Simulation summary

GdMg7 in Im-3m / PBE / largest atomic moment 7.32 μB / magnetisation 0.47 T / size of the spin polarisation at Fermi level 3 % / lead of parallel spins over the best other order 2 meV per magnetic atom
iron gallium silicide (Fe2GaSi) in No. 225 / r2SCAN (remark: the magnetic order is undecided) / largest atomic moment 0.84 μB / magnetisation 0.00 T / size of the spin polarisation at Fermi level 0.0 % / lead of parallel spins over the best other order -3.7 meV per magnetic atom
intermetallic La5NiSn2 in No. 69 / r2SCAN (remark: the magnetic order is undecided) / largest atomic moment 0.23 μB / magnetisation 0.04 T / size of the spin polarisation at Fermi level 15 %
Mn2SbF in P4/mmm / r²SCAN+rVV10 / largest atomic moment 3.99 μB / magnetisation 0.00 T / size of the spin polarisation at Fermi level 0.0 % / lead of parallel spins over the best other order -152.4 meV per magnetic atom
manganese iron sulfide (Mn5Fe2S8) in No. 81 / r²SCAN+rVV10 / largest atomic moment 4.09 μB / magnetisation 0.19 T / lead of parallel spins over the best other order -369 meV per magnetic atom
CuGeO3 in No. 83 / r2SCAN / largest atomic moment 0.68 μB / magnetisation 0.00 T / lead of parallel spins over the best other order -35 meV per magnetic atom
nickel vanadium fluoride (NiVF8) in No. 2 / r²SCAN+U (remark: the magnetic order is undecided) / largest atomic moment 1.70 μB / magnetisation 0.09 T / lead of parallel spins over the best other order 0.0 meV per magnetic atom
intermetallic Ti2Al in No. 65 / r2SCAN / largest atomic moment 0.74 μB / magnetisation 0.37 T / size of the spin polarisation at Fermi level 19 % / lead of parallel spins over the best other order 10 meV per magnetic atom
K2NiIO6 in No. 1 / r²SCAN+U (remark: the magnetic order is undecided) / largest atomic moment 1.10 μB / magnetisation 0.08 T / lead of parallel spins over the best other order 0.0 meV per magnetic atom
LiCaGdSn in F-43m / r2SCAN / largest atomic moment 7.41 μB / magnetisation 0.00 T / size of the spin polarisation at Fermi level 0.0 % / lead of parallel spins over the best other order -60 meV per magnetic atom
RbMnTaS4 in Ama2 / r²SCAN+rVV10 / largest atomic moment 4.15 μB / magnetisation 0.00 T / lead of parallel spins over the best other order -7 meV per magnetic atom
terbium manganese iodide (Tb7MnI12) in No. 148 / r²SCAN+rVV10 (remark: 4f moments left out; the magnetic order is undecided) / largest atomic moment 3.01 μB / magnetisation 0.03 T / lead of parallel spins over the best other order -7 meV per magnetic atom
K2Os2O3F9 in No. 146 / r²SCAN+rVV10 (remark: the magnetic order is undecided) / largest atomic moment 1.40 μB / magnetisation 0.16 T / lead of parallel spins over the best other order 0.0 meV per magnetic atom
chromium molybdenum oxide (CrMoO3) in No. 148 / r²SCAN+rVV10 / largest atomic moment 2.28 μB / magnetisation 0.00 T / lead of parallel spins over the best other order -97 meV per magnetic atom
MnSb2O6 in No. 136 / r²SCANh / largest atomic moment 4.18 μB / magnetisation 0.00 T / lead of parallel spins over the best other order -6 meV per magnetic atom [experimental value: MnSb2O6 (P321): ordered moment = 4.12 μB (for Mn, 6 K, neutron powder diffraction); MnSb2O6 (trigonal chiral layered, P321): saturation moment per atom = 0.5444 μB (powder, in a saturating field, 2.4 K, pulsed-field magnetisation)]
rubidium lanthanum europium fluoride (RbLaEuF6) in No. 174 / r2SCAN (remark: the magnetic order is undecided) / largest atomic moment 6.78 μB / magnetisation 0.57 T / lead of parallel spins over the best other order 0.0 meV per magnetic atom
rocksalt EuS / r²SCAN+rVV10 / largest atomic moment 6.77 μB / magnetisation 1.64 T / size of the spin polarisation at Fermi level 82 % / lead of parallel spins over the best other order 27 meV per magnetic atom [experimental value: saturation magnetisation = 1.488 T (0 K)]
Ba2MgMnO6 in Fm-3m / PBE / largest atomic moment 1.13 μB / magnetisation 0.09 T / size of the spin polarisation at Fermi level 95 % / lead of parallel spins over the best other order 39 meV per magnetic atom
chromium fluoride (Cr5F12) in No. 12 / r²SCAN+U / largest atomic moment 3.04 μB / magnetisation 0.47 T / lead of parallel spins over the best other order -43 meV per magnetic atom
CrP2O7 in P21 / r2SCAN / largest atomic moment 1.71 μB / magnetisation 0.19 T / lead of parallel spins over the best other order 5 meV per magnetic atom
CdMnS2 in P3m1 / r2SCAN / largest atomic moment 4.21 μB / magnetisation 0.00 T / lead of parallel spins over the best other order -82 meV per magnetic atom
potassium silver fluoride (K5Ag3F12) in No. 2 / r2SCAN / largest atomic moment 0.79 μB / magnetisation 0.00 T
cesium copper bromide (CsCuBr3) in No. 20 / r²SCAN+rVV10 / largest atomic moment 0.36 μB / magnetisation 0.00 T / lead of parallel spins over the best other order -24 meV per magnetic atom
lithium nickel titanium oxide (Li3Ni4TiO8) in No. 12 / r2SCAN / largest atomic moment 1.59 μB / magnetisation 0.25 T / size of the spin polarisation at Fermi level 100 % / lead of parallel spins over the best other order -87 meV per magnetic atom